DFT results

| crystal | symmetry | experiment | theory | remark | result |
|---|---|---|---|---|---|
| B20 RuGe | P2_13 | band gap 0.15 eV (B20 cubic, ceramic, electrical resistivity) | vdW-DF3-opt2 | - | computed energy gap 0.1 eV |
| Ba3Ho2P4S16 | Pbcn | - | r²SCAN+D3 | 4f levels left out | computed direct band gap 2.73 eV |